DFT results

Ga2TeSe (P63mc), (0001) plane strained biaxially by -3% by PBE+D3(BJ) → strain along the (0001) plane normal 1.563 %
CrFeBr6, atomically thin sheet, biaxial strain ε_∥ = -1.6% by DFT-PBEsol (remark: not the ground state) → average nearest-neighbor distance ⟨d_NN⟩ 2.476 angstrom, height difference Δz between the highest and lowest atoms 2.902 angstrom, shortest Fe–neighbor distance in the first coordination shell 2.515 angstrom, maximum first-shell Fe–neighbour separation r_max 2.515 angstrom
TaMoTe4, atomically thin sheet by DFT-PBE → computed energy gap 0.0 eV
ScInGa2Al2N6 (Cm), (100) plane strained biaxially by +0.5% by DFT-PBEsol → computed min. direct gap 2.091 eV
Cd3S2Se (P3m1), 3 GPa by PBE0 → computed min. direct gap 2.557 eV
Ga3P2As (P3m1), applied [11-20]–[0001] shear of +4.5% by PBE+D3(BJ) → CBM effective mass 0.18 m_0
half-Heusler TaFeSb by GW (G0W0 from LDA) → computed min. direct gap 1.262 eV
SnGeSTe (R3m) by optB88-vdW → directional harmonic mean hole mass ⟨1/m_h*⟩⁻¹ 0.151 m_0
Sn2ZnO3, sheet by DFT-PBE → ionization potential (IP) 5.2 eV
In2SeS (P-6m2) by PET-MAD-S 1.6+D3(BJ) (machine-learned potential) → shear modulus (VRH average) 16.12 GPa, Hill-averaged Young's modulus 41.22 GPa, elastic modulus C11 73.16 GPa, elastic modulus C12 26.15 GPa, elastic modulus C13 12.89 GPa, elastic modulus C33 42.73 GPa
NaAgO (R3m) by DFT-r2SCAN (remark: doubtful: it relaxed to a cell whose proportions differ from the given one's by over 8%) → formation enthalpy -0.6 eV atom⁻¹
rock-salt GeSe (Fm-3m) by DFT-PBE → formation enthalpy -0.2 eV atom⁻¹ [lab value: GeSe (Pnma): formation enthalpy -50.3 kJ/mol (298.15 K, fluorine combustion calorimetry)]
aluminium antimonide by PET-OMat-S (machine-learned potential) → bulk elastic modulus 49 GPa [lab value: bulk modulus 58.2 GPa (zincblende)]
LaYGa2O6 (R32), at 10 GPa by MACE-MPA-0 (machine-learned potential) → atomic volume 11 Å3/atom
Fe7CoNi6 (P4/mmm), uniaxial strain ∥ [001]: +2.4% by DFT-PBEsol → atomic volume 11 Å3/atom
zirconium(IV) silicate (F-43m) by PW91 (remark: doubtful) → directional harmonic mean hole mass ⟨1/m_h*⟩⁻¹ 2.041 m_0
magnesium methanide (Fm-3m) by MACE-MPA-0 (machine-learned potential) → atomic volume 14 Å3/atom
Ti3Ta2Rh4Cu (P4mm) by DFT-PBEsol → atomic volume 15 Å3/atom
Ta2S5 (Pbam) by PET-MAD-S 1.6 (machine-learned potential) → Debye temperature from elastic wave velocities 185.8 K
β-nickel monoaluminide, (110) plane strained biaxially by +1.6% by DFT-r2SCAN → atomic volume 12 Å3/atom [lab value: unstrained NiAl (Pm-3m): volume 11.96 Å³/atom (diffraction)]
Cu2CoPtAl4 (Cmmm) by DFT-PBEsol → magnetic moment 0.1 μB/atom
Ta4V3C7 (R-3m) by DFT-PBE → unit cell dimension a 3.094 angstrom, lattice constant c 52.33 angstrom, volumetric mass density 11.03 g/cm^3, average nearest-neighbor distance ⟨d_NN⟩ 2.165 angstrom, shortest V–neighbor distance in the first coordination shell 2.129 angstrom, maximum first-shell V–neighbour separation r_max 2.134 angstrom
CuAl3 (C2/m), +2.4% uniaxial strain along [100], other dimensions held by DFT (LDA) → density of electronic states g(E) within roughly 0.2 eV on either side of the Fermi level 0.357 states/eV per atom
metallic silver (R-3m) by DFT-PBEsol → density of electronic states g(E) within roughly 0.2 eV on either side of the Fermi level 0.274 states/eV per atom, average band velocity magnitude at E_F 13.20 10⁵ m/s
W3MoS4Se4 (Cm) by GFN1-xTB (tight binding) → atomic volume 18 Å3/atom
Cs2Pb2Br3I3 (Pmmm) by DFT-PBEsol → maximum first-shell Cs–neighbour separation r_max 4.468 angstrom
lead(II) tellurite (P21/m), +2% [010] uniaxial strain, lateral dimensions fixed by DFT-r2SCAN → average nearest-neighbor distance ⟨d_NN⟩ 2.000 angstrom, shortest Pb–neighbor distance in the first coordination shell 2.479 angstrom, maximum first-shell Pb–neighbour separation r_max 2.770 angstrom
VW2Ge3Si3 (Cm), (001) plane strained biaxially by -4.5% by PET-MAD-S 1.6 (machine-learned potential) → strain energy 86.51 meV/atom, mean biaxial stress (tension positive) -24.24 GPa
TiSn3S8 (R-3m) by vdW-DF-cx (remark: doubtful: it includes the strain energy of another functional's geometry) → formation enthalpy -0.7 eV atom⁻¹
SnSi3 (R3), same cell size and shape as GeSi3 by DFT-PBE → average nearest-neighbor distance ⟨d_NN⟩ 2.341 angstrom, average Sn-site bond length (4 nearest neighbors) 2.539 angstrom
Al2SeS (P-6m2) by r²SCAN+rVV10 → CBM effective mass 0.50 m_0
SiGe (R3m), (0001) plane strained biaxially by +0.8% by DFT-PBE → lowest zone-center optical phonon frequency (negative if imaginary) 90.48 cm^-1